First-principles data

## Al₆GaPAs₆ in Imm2
PET-OMat-S+D3(BJ) (machine-learned potential) results
atomic volume: 22.4 Å^3/atom

## NiPS₃ in C2/m, +1% biaxial strain in the (001) plane, other dimensions held
r2SCAN+rVV10 results
harmonic average of the effective mass of holes over crystal directions: 1.036 m_e
maximum spin magnetic moment on a single atom: 1.369 μ_B
energy relative to the unstrained structure: 1.989 meV per atom
mean biaxial stress (tension positive): 1.871 GPa
experiment: unstrained NiPS3 (monoclinic layered honeycomb, C2/m): ordered moment 1.05 μB (for Ni, quoted from earlier experiment)

## Si2N2O in Cmc21, -2% biaxial strain in the (010) plane
HSE06 hybrid DFT results
calculated minimum vertical band gap: 6.936 eV

## NbSe₂, two-dimensional crystal
DFT (PBEsol) results
work function φ: 5.57 eV

## Sn₃CuAu₂ in C2/m, +2% uniaxial strain along [010], other dimensions held
DFT (PBEsol) results
D(E) averaged from about 0.4 eV below to about 0.4 eV above EF: 0.361 states/eV per atom
uniaxial stress σ (positive in tension): 2.163 GPa

## SiC in P6₃/mmc
LAK results
remark: doubtful: it includes the strain energy of another functional's geometry
formation enthalpy: 0.61 eV per atom
experiment: SiC (β, cubic, F-43m): formation enthalpy -65.3 kJ/mol (298 K)

## Cu₈HfSc₃ in R3m, on the lattice of Sc3HfIr8
BLYP results
D(E) averaged from about 0.4 eV below to about 0.4 eV above EF: 0.973 states/eV per atom

## HfSSe in P3m1, +0.5% biaxial strain in the (0001) plane
PBE0@PBE results
calculated minimum vertical band gap: 3.234 eV

## Ir₃ZrB₂ in P6/mmm
SevenNet-l3i5 (machine-learned potential) results
formation enthalpy: -0.56 eV per atom

## GaB₅N₃Sb₃ in C2
PBE+D3(BJ) results
electron band mass: 0.53 m_e

## MgGeN2 in R3m
WC results
elastic tensor component C33: 289.6 GPa
elastic tensor component C44: 47.40 GPa
ν_VRH: 0.288
longitudinal wave velocity of the polycrystalline aggregate: 7.082 km/s
aggregate shear-wave velocity VS: 3.865 km/s
θD^el: 556.4 K

## PbVAs₂Cl₂ in P2/m, at 0.5 GPa
DFT-LDA results
magnetic moment per atom: 0.10 Bohr magnetons per atom

## Zr2SnPtS8 in C2/m
HSE06@PBE results
calculated band gap Eg: 1.32 eV

## TaNbC2 in P-6
DFT (PBE) results
remark: doubtful: it includes the strain energy of another functional's geometry
formation enthalpy: -0.16 eV per atom

## Ag₃Li in Pm3̄m
r2SCAN meta-GGA results
theoretical density: 8.302 g/cm3
mean NN distance: 2.859 Å
cell length a: 4.044 Å
mean bond length between the Ag site and its 12 nearest neighbours: 2.859 Å

## Ge₉C in R3m
GFN1-xTB (tight binding) results
atomic volume: 22.0 Å^3/atom

## SnSiO₄ in Pmn2₁, on the lattice of GeSiO4
DFT (PBE) results
mean NN distance: 1.812 Å
mean bond length between the Sn site and its 6 nearest neighbours: 1.972 Å

## NbTaHfC₃ in P3m1
MACE-MPA-0 (machine-learned potential) results
remark: without LO-TO splitting
highest phonon wavenumber at q = 0 (without LO–TO splitting): 637 cm⁻¹

## Cr₄Mo₄CN₇ in P3m1, -1% biaxial strain in the (0001) plane
MACE-MPA-0 (machine-learned potential) results
energy relative to the unstrained structure: 4.056 meV per atom
mean biaxial stress (tension positive): -7.097 GPa

## Ge₅SiN₈ in R3̄m, +1.5% biaxial strain in the (11-20) plane
HSE06@PBE results
calculated minimum vertical band gap: 2.923 eV

## MoNbO₅ in Amm2, -0.5% uniaxial strain along [001]
SevenNet-0 (machine-learned potential) results
energy relative to the unstrained structure: 0.209 meV per atom
uniaxial stress σ (positive in tension): -0.962 GPa

## CaLiP in P6̄2m, +2% biaxial strain in the (0001) plane
DFT (PBEsol) results
remark: without LO-TO splitting
highest phonon wavenumber at q = 0 (without LO–TO splitting): 383 cm⁻¹

## Ni₂LaSi₂ in I4/mmm, at 3 GPa
DFT (PBE) results
atomic volume: 16.0 Å^3/atom

## CoCrBr₄ in Cmmm
r2SCAN meta-GGA results
calculated band gap Eg: 0.00 eV

## Ti2InC in P63/mmc
DFT (PBEsol) results
atomic volume: 14.7 Å^3/atom

## RuTiSr₂O₆ in I4/m
DFT (PBEsol) results
magnetic moment per atom: 0.19 Bohr magnetons per atom

## NiCo₂Ag in Pmm2
r2SCAN meta-GGA results
remark: doubtful: it includes the strain energy of another functional's geometry
formation enthalpy: 0.31 eV per atom

## KLaZr2O6 in P4/mmm
DFT-LDA results
electron band mass: 0.50 m_e

## tetragonal TiBaO₃ in P4mm, +1.5% biaxial strain in the (100) plane
GW (G0W0 from PBE) results
calculated minimum vertical band gap: 3.774 eV
experiment: unstrained TiBaO3 (tetragonal, P4mm): smallest direct gap 3.13 eV (single crystal, 298 K, from k^2 extrapolation, optical absorption edge)

## ReO3-type WO₃, +0.8% biaxial strain in the (110) plane
PET-OMat-S (machine-learned potential) results
minimum optical phonon frequency ω_min at the Γ point (imaginary modes negative): -102.6 cm⁻¹

## SrBaTi2O6 in Fm-3m
HSE06 hybrid DFT results
calculated minimum vertical band gap: 3.266 eV
experiment: SrBaTi2O6 (alloy, Pm-3m): smallest direct gap 3.96 eV (film, optical transmittance)

## SnMg₄SiO₈ in P3m1
r2SCAN meta-GGA results
calculated minimum vertical band gap: 3.687 eV